{"formula": "FeB-type TiSi", "sg": "Pnma", "xc": "GGA-PBEsol", "electron-phonon resistivity at 300 K [uOhm cm]": 19.4, "observed": "resistivity 63 μΩ cm (orthorhombic)"}
{"formula": "Pt3Cu", "sg": "Pm-3m", "case": "on the lattice of Au3Cu", "xc": "GGA-PBEsol", "electron-phonon resistivity at 300 K [uOhm cm]": 13.1}
{"formula": "CaCu5-type LaCu5", "sg": "P6/mmm", "xc": "GGA-PBEsol", "electron-phonon resistivity at 300 K [uOhm cm]": 22.5}
{"formula": "kotulskite (PdTe)", "sg": "P63/mmc", "case": "at 3 GPa", "xc": "GGA-PBEsol", "electron-phonon resistivity at 300 K [uOhm cm]": 20.5, "observed": "PdTe (NiAs-type hexagonal, P63/mmc) at ambient pressure: resistivity 61.7 μΩ cm (single crystal, 300 K, four-probe resistivity)"}
{"formula": "Mo3Ti", "sg": "Pm-3n", "xc": "GGA-PBEsol", "electron-phonon resistivity at 300 K [uOhm cm]": 40.0}
{"formula": "hexagonal ReB2", "sg": "P63/mmc", "case": "at 4 GPa", "xc": "r²SCAN", "electron-phonon resistivity at 300 K [uOhm cm]": 5.8}
{"formula": "Ti2CGa MAX phase", "sg": "P63/mmc", "xc": "GGA-PBEsol", "electron-phonon resistivity at 300 K [uOhm cm]": 13.3}
{"formula": "fluorite-type LaH2", "sg": "Fm-3m", "case": "+1% biaxial strain in the (001) plane, other dimensions held", "xc": "GGA-PBEsol", "electron-phonon resistivity at 300 K [uOhm cm]": 16.9, "observed": "unstrained LaH2 (Fm-3m): resistivity 30 μΩ cm (295 K)"}
{"formula": "L12 ScGa3", "sg": "Pm-3m", "case": "-0.75% biaxial strain in the (111) plane", "xc": "GGA-PBEsol", "electron-phonon resistivity at 300 K [uOhm cm]": 12.0}
{"formula": "VWSi4", "sg": "Cmmm", "case": "on the lattice of TaWSi4", "xc": "GGA-PBEsol", "electron-phonon resistivity at 300 K [uOhm cm]": 16.8}
{"formula": "ZrNbMoC2", "sg": "R3m", "xc": "GGA-PBEsol", "electron-phonon resistivity at 300 K [uOhm cm]": 24.1}
{"formula": "D022 TiAl3", "sg": "I4/mmm", "case": "at 3 GPa", "xc": "GGA-PBEsol", "electron-phonon resistivity at 300 K [uOhm cm]": 9.2, "observed": "TiAl3 (I4/mmm): resistivity 20 μΩ cm (film, approximate value)"}
{"formula": "bcc Li", "case": "-0.8% biaxial strain in the (001) plane", "xc": "r²SCAN", "electron-phonon resistivity at 300 K [uOhm cm]": 9.9, "observed": "unstrained Li (Im-3m): resistivity 8.55 μΩ cm (DC)"}
{"formula": "hcp Zn", "sg": "P63/mmc", "case": "-2.4% biaxial strain in the (0001) plane", "xc": "GGA-PBEsol", "electron-phonon resistivity at 300 K [uOhm cm]": 9.6, "observed": "unstrained Zn (hcp, P63/mmc): resistivity 5.9 μΩ cm (293 K)"}
{"formula": "rutile RuO2", "case": "+0.5% uniaxial strain along [110]", "xc": "GGA-PBEsol", "electron-phonon resistivity at 300 K [uOhm cm]": 41.6, "observed": "unstrained RuO2 (P42/mnm): resistivity 40 μΩ cm (298 K)"}
{"formula": "MoWC2", "sg": "P-6m2", "case": "on the lattice of TaWC2", "xc": "GGA-PBEsol", "electron-phonon resistivity at 300 K [uOhm cm]": 12.0}
{"formula": "hexagonal HfB2", "case": "-2.4% uniaxial strain along [0001], other dimensions held", "xc": "r²SCAN", "electron-phonon resistivity at 300 K [uOhm cm]": 4.6, "observed": "unstrained HfB2 (P6/mmm): resistivity 10 μΩ cm"}
{"formula": "rock-salt ZrC", "sg": "Fm-3m", "xc": "r²SCAN", "electron-phonon resistivity at 300 K [uOhm cm]": 18.1, "observed": "resistivity 42 μΩ cm (cubic (A1))"}
{"formula": "Pd", "sg": "Fm-3m", "case": "+2.25% biaxial strain in the (001) plane", "xc": "r²SCAN", "electron-phonon resistivity at 300 K [uOhm cm]": 9.8, "observed": "unstrained Pd (Fm-3m): resistivity 10.73 μΩ cm (polycrystal, 298 K)"}
{"formula": "VWCP", "sg": "R3m", "xc": "GGA-PBEsol", "electron-phonon resistivity at 300 K [uOhm cm]": 39.5}
{"formula": "Al", "xc": "r²SCAN", "electron-phonon resistivity at 300 K [uOhm cm]": 2.1, "observed": "resistivity 2.7 μΩ cm (fcc, 298 K)"}
{"formula": "Ta2NbCN2", "sg": "P-6m2", "xc": "GGA-PBEsol", "electron-phonon resistivity at 300 K [uOhm cm]": 19.9}
{"formula": "TaW2", "sg": "P-3m1", "xc": "r²SCAN", "electron-phonon resistivity at 300 K [uOhm cm]": 4.3}
{"formula": "hcp Hf", "case": "at 2 GPa", "xc": "r²SCAN", "electron-phonon resistivity at 300 K [uOhm cm]": 26.6, "observed": "Hf (P63/mmc) at ambient pressure: resistivity 30.6 μΩ cm (295 K)"}